Computed values

## CdPbAs2 (space group P-4m2, No. 115)
HSE results
theoretical electronic band gap: 0.00 eV

## Ca2Ga4Se5S3 (space group P1)
DD-PBE0 results
theoretical electronic band gap: 3.21 eV

## Sr2MgCrO6 (space group I4/m, No. 87)
WC results
theoretical electronic band gap: 0.34 eV

## silicon ditelluride (space group I-42d, No. 122), -1.6% uniaxial strain along [001]
r²SCAN results
theoretical electronic band gap: 1.35 eV

## La2Pt (space group I4/mcm, No. 140), on the lattice of La2Ni
HSE results
theoretical electronic band gap: 0.00 eV

## CuAl2-type CuIn2
GGA-PBEsol results
theoretical electronic band gap: 0.00 eV

## BaHfAs2O8 (space group C2/m, No. 12)
HSE results
theoretical electronic band gap: 6.09 eV

## RbK2ReO4 (space group I-4, No. 82), +1.6% biaxial strain in the (001) plane, other dimensions held
GGA-PBEsol results
theoretical electronic band gap: 2.01 eV

## beta-NbNO
evGW@r2SCAN results
theoretical electronic band gap: 2.44 eV
experiment: NbNO (P21/c): optical gap 2.1 eV (at an unstated temperature, on a film)

## In3AlGa3SbAs6 (space group Cm, No. 8)
GW (G0W0 from r2SCAN) results
theoretical electronic band gap: 0.71 eV

## CoSbS4 (space group C2/m), on the lattice of CoAsS4
HSEsol results
theoretical electronic band gap: 0.87 eV

## famatinite-type In3GaAs4
HSEsol+SOC results
theoretical electronic band gap: 0.28 eV
experiment: In3GaAs4 (alloy, F-43m): band gap 0.57 eV (13 K, photoluminescence)

## BaMgPH (space group P63mc, No. 186), -3% biaxial strain in the (0001) plane, other dimensions held
PBEsol+D3(BJ)+SOC results
theoretical electronic band gap: 0.94 eV

## Ba2ZrTiO6 (space group Fm-3m, No. 225)
r2SCAN+D3(BJ)-ATM results
theoretical electronic band gap: 2.83 eV
experiment: Ba2ZrTiO6 (alloy, Pm-3m): band gap 3.3 eV (diffuse reflectance)

## CaCd2Zn2Te5 (space group R3m), +1.5% uniaxial strain along [0001], other dimensions held
RS-DDH results
theoretical electronic band gap: 1.56 eV

## MnNiPdSe6 (space group P312, No. 149)
HSE results
remark: not the ground state
theoretical electronic band gap: 0.00 eV